Simulation summary

When TlLi2AsSe2S2 (Fmm2) is calculated with MS-PBEl (remark: doubtful: it relaxed to a cell whose proportions differ from the given one's by over 8%), the volume is 25.2 Å³ per atom.
When the (100) facet of NiNbGe (Pnma) (6.2 Å film) is calculated with r²SCAN+rVV10, the work function is 4.83 eV.
As measured, MnAlGe (P4/nmm) has an ordered moment of 1.4 μB (powder, for Mn, neutron diffraction). We ran DFT-LDA on C38-type manganese aluminum germanide and found that its density of states within about 0.4 eV of the Fermi level is 0.465 states/eV per atom, its spin polarisation near the Fermi level is 2.97 % and its largest spin moment on one atom is 2.412 μB.
We ran r²SCAN+D4 on a freestanding sheet of Ga4In2Te5Se (remark: doubtful) and found that its electron affinity is 3.49 eV.
When the (100) facet of Co2ZrP2 (I4/mmm) (3.7 Å film) is calculated with hybrid DFT (HSE06) (remark: doubtful), the work function is 4.60 eV.
We ran AM05 on a tantalum-for-strontium substitution (TaSr) in B1 strontium oxide (1 in 16) (remark: doubtful) and found that its net spin moment of the cell is 0.383 μB and its largest spin moment on one atom is 0.129 μB.
When Sr2GeAs2 (P21/c) is calculated with DFT (r2SCAN), the density is 4.723 g/cm³, the mean distance to the nearest neighbour is 2.685 Å, the lattice constant a is 8.446 Å, the lattice constant b is 9.294 Å, the lattice constant c is 7.402 Å and the β of the conventional cell is 105.7 °.
We ran DFT-LDA on BaSiTe3 (P-1) and found that its computed band gap is 0.82 eV.
We ran hybrid DFT (HSE06) on a neutral vacant lanthanum site (VLa) (next to 3 Bi and 3 Te) in Bi3La8Te4Se (R-3m) (32-atom cell, from the pure elements) (remark: doubtful: it includes the strain energy of another functional's geometry) and found that its formation energy is 2.41 eV.
When a manganese-for-iridium substitution (MnIr) in Ga4IrRu2Sr (R-3m) (1 in 4) is calculated with HSE12s (remark: doubtful), the net spin moment of the cell is 4.591 μB.
When the (11-20) surface of BaCa2Br6 (P-31m) (11.0 Å film) is calculated with hybrid DFT (HSE06), the computed band gap is 5.49 eV.
We ran DFT (r2SCAN) on an oxygen-for-fluorine substitution (OF) in KPF6 (potassium hexafluorophosphate) (R-3) (16.7% O) and found that its net spin moment of the cell is 1 μB and its largest spin moment on one atom is 0.747 μB.
When NaCsPH (P3m1) is calculated with r²SCAN+D3(BJ), the computed widest gap near the Fermi level is 1.594 eV and the computed gap between filled and empty levels is 1.594 eV.
We ran DFT (PBEsol) on a neutral vacant niobium site (VNb) in Cu4Nb4TaSi4 (I4/m) (26-atom cell) and found that its density of states within about 0.4 eV of the Fermi level is 0.419 states/eV per atom.
We ran r²SCAN+SOC on the (110) facet of WV (P4/nmm) (8.7 Å film) and found that its work function is 4.91 eV.
We ran hybrid DFT (HSE06) on a cadmium-for-indium substitution (CdIn) in H2InAsO5 (P-1) (1 in 4) and found that its substitution energy is 3.39 eV.
We ran DFT (r2SCAN) on HgBe3TeS3 (R3m) and found that its computed band gap is 1.29 eV.
When GaAlAg4 (Pm) is calculated with DFT (PBEsol), the volume is 16.2 Å³ per atom.
When WTa (P-1) is calculated with hybrid DFT (HSE06), the density of states within about 0.4 eV of the Fermi level is 0.605 states/eV per atom.
When Mn substituting for Zr in Zr3Ti3Sn2Si (P-62m) (1 in 9) is calculated with HSE12s, the density of states within about 0.4 eV of the Fermi level is 0.368 states/eV per atom, the spin polarisation near the Fermi level is 1.78 %, the net spin moment of the cell is 3.223 μB and the largest spin moment on one atom is 4.445 μB.
We ran revTPSS on Sr2BaSi3O9 (R3m) (remark: doubtful: it includes the strain energy of another functional's geometry) and found that its formation energy is -2.88 eV per atom.
We ran DFT (PBEsol) on rhombohedral AlBiO3 (R3c) and found that its hole mass (harmonic mean over directions) is 1.579 m_e.
When BiSCl (Pnma) is measured, the band gap is 1.89 eV (experimental value quoted from Springer Materials). We ran HSE06@PBE on demicheleite-(Cl) (bismuth sulfochloride) and found that its computed band gap is 2.49 eV.
When a neutral rhodium self-interstitial (Rh_{i}) in RhLiNa2Cl6 (R3) (30-atom cell) is calculated with DFT (r2SCAN), the largest shift of a host atom is 0.573 Å.